PBE+D3(BJ) run on Sr2F3Cl (space group R3m), (11-20) surface, 8.3 Å film finished: ionization potential (IP) = 6.40 eV
DFT (PBEsol) run on BN(110) slab (space group F-43m, cubic), 9.0 Å thick finished: ionization potential (IP) = 6.71 eV
DFT (PBE) run on Sb₂Se₂Te, freestanding sheet (remark: doubtful) finished: ionization potential (IP) = 4.88 eV
DFT-LDA run on orthorhombic GeSe, freestanding sheet, 1 monolayer finished: ionization potential (IP) = 4.78 eV [expt.: GeSe (orthorhombic (GeS-type, Pnma)): ionisation energy 5.47 eV (photoemission)]
r2SCAN meta-GGA run on Hf₂ZrS₆, freestanding sheet finished: ionization potential (IP) = 6.76 eV
r2SCAN meta-GGA run on chalcopyrite ZnSnSb₂(110) slab, 8.9 Å thick finished: ionization potential (IP) = 4.71 eV
HSE06 hybrid DFT run on Sb2SeTe2 (space group C2/m), (010) surface, 8.4 Å film finished: ionization potential (IP) = 4.98 eV
HSE06 hybrid DFT run on ZrTeSe, sheet (remark: doubtful: the step to a band edge, which was taken from another method's bands, may not hold here) finished: ionization potential (IP) = 5.05 eV
revPBE+D3(BJ) run on SnGeS₂Se₂ (space group Pm, monoclinic), freestanding sheet, 3-layer stack (remark: doubtful) finished: ionization potential (IP) = 5.40 eV
HSE06@PBE run on AgAlO2 (space group Pna21), (010) surface, 10.3 Å film finished: ionization potential (IP) = 7.11 eV
SCAN run on cinnabar (HgS) (space group P3221), (10-10) surface, 11.9 Å film finished: ionization potential (IP) = 6.17 eV [expt.: HgS (phase not stated): ionisation energy 5.9 eV (photoelectric threshold)]
PBE+D3 run on In3Al2As5 (space group Imm2), (100) surface, 4.2 Å film finished: ionization potential (IP) = 5.25 eV
DFT (PBE) run on SnSi₂(100) slab (space group I-4m2, tetragonal), 4.1-Å-thick slab passivated with hydrogen finished: ionization potential (IP) = 4.86 eV
HSE06 hybrid DFT run on In2SbBi, (11-20) film, about 7 Å thick ({110} on the underlying cubic axes), with As for the outermost Bi finished: ionization potential (IP) = 5.01 eV
DFT-LDA run on Sc₂InN₃(001) slab (space group Immm, orthorhombic), 9.6 Å thick finished: ionization potential (IP) = 4.15 eV
PBE+D3(BJ) run on MoSeTe (space group R3m), sheet, 2 layers (remark: doubtful) finished: ionization potential (IP) = 5.36 eV
HSE06@PBE run on ZrSn₃S₈ (space group P2/m, monoclinic), freestanding sheet, 1 monolayer finished: ionization potential (IP) = 7.22 eV
r2SCAN meta-GGA run on In₂AlSb₃(100) slab (space group I-4m2, tetragonal), 4.5 Å thick finished: ionization potential (IP) = 5.07 eV
HSEsol run on ordered PbTe₀.₅S₀.₅(11-20) slab (space group R-3m, rhombohedral), 4.4 Å thick finished: ionization potential (IP) = 5.27 eV
DFT (PBE) run on wurtzite GaP (space group P63mc), (10-10) surface, 9.9 Å film finished: ionization potential (IP) = 5.21 eV [expt.: GaP (F-43m): ionisation energy 6.01 eV]
DFT-LDA run on WSSe (space group P-3m1), sheet, 3 layers (remark: doubtful) finished: ionization potential (IP) = 5.39 eV
HSE06@PBE run on Al5P3As2 (space group Imm2), (100) surface, 3.9 Å film finished: ionization potential (IP) = 6.35 eV
PBE+D3(BJ) run on ordered Cd₀.₇₅Zn₀.₂₅Cl₂ (space group C2/m, monoclinic), freestanding sheet, 2-layer stack finished: ionization potential (IP) = 7.88 eV
DFT-LDA run on orthorhombic InS (space group Pnnm), (001) surface, 7.9 Å film finished: ionization potential (IP) = 5.75 eV
DFT (PBEsol) run on SnGeO4 (space group I-4m2), (100) surface, 7.8 Å film finished: ionization potential (IP) = 6.79 eV
HSE06@PBE run on Y₂TeO₆(10-11) slab (space group R-3, rhombohedral), 4.9 Å thick finished: ionization potential (IP) = 7.12 eV
DFT-LDA run on BaAg₂TiS₄(010) slab (space group I222, orthorhombic), 3.5 Å thick finished: ionization potential (IP) = 5.95 eV
DFT (PBEsol) run on α-Sn (space group Fd-3m), (111) surface, 11.3 Å film, hydrogen-capped finished: ionization potential (IP) = 4.56 eV
r²SCAN+D3(BJ) run on Cu₂WP₂Cl₂ (space group Fmm2, orthorhombic), freestanding sheet, 1 monolayer (remark: doubtful) finished: ionization potential (IP) = 4.61 eV
PBE+D4 run on Bi₃SbS₂Te₄(010) slab (space group Cm, monoclinic), 8.4 Å thick finished: ionization potential (IP) = 4.57 eV
DFT (PBEsol) run on Sr₃P₄(010) slab (space group Fdd2, orthorhombic), 8.6 Å thick finished: ionization potential (IP) = 3.22 eV
vdW-DF-C09 run on RbAu (space group Pm-3m), (110) surface, 8.9 Å film finished: ionization potential (IP) = 3.23 eV